We ran DFT-PBEsol on silicon replacing gallium in CuAu-type GaInP₂ (25% Si doping) and found that its calculated widest gap near the Fermi level is 0.593 eV and its calculated gap between filled and empty levels is 0.000 eV. In experiments on undoped GaInP2 (phase not stated), the band gap is 1.8 eV.

When the neutral silver vacancy in Ag₂ReCl₆ (R3̄, #148) (calculated in a cell of 36 atoms) is calculated with HSEsol (remark: not the ground state), the calculated widest gap near the Fermi level is 1.796 eV, the calculated gap between filled and empty levels is 0.256 eV, the net spin moment of the cell is 11 μB and the largest spin moment on one atom is 2.566 μB.

When a substitutional silicon impurity (site 1 of 2) in graphite (C) (P6₃/mmc, #194) (site fraction 1/36) is calculated with PBE0 (remark: doubtful: the k-points may have missed a band edge, or a crossing of bands), the calculated widest gap near the Fermi level is 0.716 eV and the calculated gap between filled and empty levels is 0.716 eV. As measured, undoped C (graphite, P63/mmc) has a band gap of 0.0 eV (0 K).

We ran PBE+D3(BJ) on HfZrS2Se2 (Pm) and found that its calculated widest gap near the Fermi level is 0.439 eV and its calculated gap between filled and empty levels is 0.439 eV.

We ran revPBE+D3(BJ) on Cd₂SSe (P3m1, #156) and found that its calculated widest gap near the Fermi level is 0.773 eV and its calculated gap between filled and empty levels is 0.773 eV.

When the neutral silicon vacancy (site 1 of 7) in GeSi₇ (C2/m, #12) (calculated in a cell of 32 atoms) is calculated with DFT-PBEsol (remark: doubtful: the cell, or its vacuum, may be too small for this result), the calculated widest gap near the Fermi level is 0.425 eV and the calculated gap between filled and empty levels is 0.425 eV.

When TaCrO₄ (Cmmm, #65) (-3% biaxial strain in the (001) plane, {001} in the parent tetragonal cell) is calculated with HSE03, the calculated widest gap near the Fermi level is 1.966 eV, the calculated gap between filled and empty levels is 1.966 eV and the largest spin moment on one atom is 2.894 μB. Experiment gives unstrained TaCrO4 (alloy, P42/mnm) a band gap of 2.82 eV (UV-vis diffuse reflectance).

We ran DFT-PBE on Si₃Ge (P4̄m2, #115) and found that its calculated widest gap near the Fermi level is 0.381 eV and its calculated gap between filled and empty levels is 0.381 eV.

We ran hybrid DFT (HSE06) on SiGe₅N₈ (I4̄, #82) and found that its calculated widest gap near the Fermi level is 3.663 eV and its calculated gap between filled and empty levels is 3.663 eV.

When the neutral oxygen vacancy in tetragonal LaOF (P4/nmm, #129) (calculated in a cell of 24 atoms) is calculated with HSE06@PBE, the calculated widest gap near the Fermi level is 4.548 eV and the calculated gap between filled and empty levels is 1.567 eV.

When GaInS₂ (Pmn2₁, #31) is calculated with mBJ (remark: doubtful), the calculated widest gap near the Fermi level is 2.234 eV and the calculated gap between filled and empty levels is 2.234 eV.

When the neutral magnesium vacancy (next to 1 Se and 3 Te) in Mg₂SeTe (Pmn2₁, #31) (calculated in a cell of 32 atoms) is calculated with hybrid DFT (HSE06) (remark: doubtful), the calculated widest gap near the Fermi level is 1.377 eV.

We ran DFT-PBEsol on the neutral aluminum vacancy (site 2 of 4) in Al₈As₇Sb (C2, #5) (calculated in a cell of 32 atoms) and found that its calculated widest gap near the Fermi level is 0.600 eV and its calculated gap between filled and empty levels is 0.000 eV.

We ran DFT-PBEsol on arsenic replacing tellurium (next to 1 Cd and 3 Zn) in ZnCdTe₂ (P3m1, #156) (5.56% As doping) and found that its calculated widest gap near the Fermi level is 0.730 eV and its calculated gap between filled and empty levels is 0.000 eV.

We ran DFT (r2SCAN) on a neutral O interstitial in MgSiP2O8 (Amm2) (24-atom cell) and found that its calculated widest gap near the Fermi level is 3.039 eV and its calculated gap between filled and empty levels is 1.659 eV.

When the neutral tin vacancy in SnSi₄C₅ (I4̄m2, #119) (calculated in a cell of 50 atoms) is calculated with GFN1-xTB (tight binding) (remark: doubtful), the calculated widest gap near the Fermi level is 1.782 eV.

We ran PBE+D3(BJ) on Cd substituting for In (site 1 of 3) in In3GaSe2S2 (P3m1) (under -3% of biaxial strain in the (0001) plane, 1 in 12) (remark: doubtful: the moment doesn't fit the electron count, so bands are partly filled on this k-mesh) and found that its calculated widest gap near the Fermi level is 1.041 eV and its calculated gap between filled and empty levels is 0.000 eV.

When Te substituting for Br in Cs2IBr (P4/mmm) (1 in 8) is calculated with hybrid DFT (HSE06), the calculated widest gap near the Fermi level is 2.637 eV, the calculated gap between filled and empty levels is 1.252 eV, the net spin moment of the cell is 1 μB and the largest spin moment on one atom is 0.464 μB.

We ran SCAN on fluorite-type SrF₂ and found that its calculated widest gap near the Fermi level is 7.472 eV and its calculated gap between filled and empty levels is 7.472 eV.

We ran RPBE on niobium replacing silicon in malayaite (SnCaSiO₅) (site fraction 1/4) and found that its calculated widest gap near the Fermi level is 3.178 eV and its calculated gap between filled and empty levels is 0.000 eV.

We ran DFT (LDA) on a neutral Al vacancy (site 1 of 2) in Ga2AlAs3 (P1) (24-atom cell) and found that its calculated widest gap near the Fermi level is 0.490 eV and its calculated gap between filled and empty levels is 0.000 eV.

We ran hybrid DFT (HSE06) on ThCN (C2/m, #12) and found that its calculated widest gap near the Fermi level is 2.256 eV and its calculated gap between filled and empty levels is 2.256 eV.

We ran DFT-PBEsol on perovskite MgKF₃ (Pm3̄m, #221) and found that its calculated widest gap near the Fermi level is 7.105 eV and its calculated gap between filled and empty levels is 7.105 eV.

We ran hybrid DFT (HSE06) on a neutral Li-on-Sn antisite (site 1 of 2) in LiSbSn2O6 (R3) (30-atom cell) and found that its calculated widest gap near the Fermi level is 0.549 eV and its calculated gap between filled and empty levels is 0.000 eV.

When neutral antisite sulfur on the selenium sublattice in Cd₄S₃Se (P3m1, #156) (calculated in a cell of 32 atoms) is calculated with PBE0@PBE, the calculated widest gap near the Fermi level is 2.499 eV and the calculated gap between filled and empty levels is 2.499 eV.

We ran DFT-PBE on chlorine replacing oxygen (site 3 of 4) in Hf₂AgLaO₆ (Pmn2₁, #31) (site fraction 1/24) and found that its calculated widest gap near the Fermi level is 2.459 eV and its calculated gap between filled and empty levels is 0.000 eV.

When a neutral O vacancy (site 2 of 4) in CdZn6O7 (C2/m) (42-atom cell) is calculated with hybrid DFT (HSE06), the calculated widest gap near the Fermi level is 1.625 eV and the calculated gap between filled and empty levels is 1.625 eV.

We ran PBE+D4 on NaKCl2 (P4/mmm) and found that its calculated widest gap near the Fermi level is 4.658 eV and its calculated gap between filled and empty levels is 4.658 eV.

When a neutral native niobium interstitial in Nb₂YLaO₈ (C2, #5) (calculated in a cell of 24 atoms) is calculated with HSE06@PBE, the calculated widest gap near the Fermi level is 3.281 eV, the calculated gap between filled and empty levels is 1.093 eV, the net spin moment of the cell is 1 μB and the largest spin moment on one atom is 0.324 μB.

We ran HSE06@PBE on HfO2 (P42/nmc) and found that its calculated widest gap near the Fermi level is 6.477 eV and its calculated gap between filled and empty levels is 6.477 eV. As measured, HfO2 (phase not stated) has a band gap of 6.0 eV.

When AlInS₃ (R3̄, #148) is calculated with HSE06+D3(BJ), the calculated widest gap near the Fermi level is 2.242 eV and the calculated gap between filled and empty levels is 2.242 eV.

We ran PBE0 on the neutral titanium vacancy in rutile TiO₂ (P4₂/mnm, #136) (calculated in a cell of 24 atoms) (remark: doubtful) and found that its calculated widest gap near the Fermi level is 2.152 eV. In experiments on undoped TiO2 (rutile, P42/mnm), the band gap is 3.1 eV (nominal reported gap).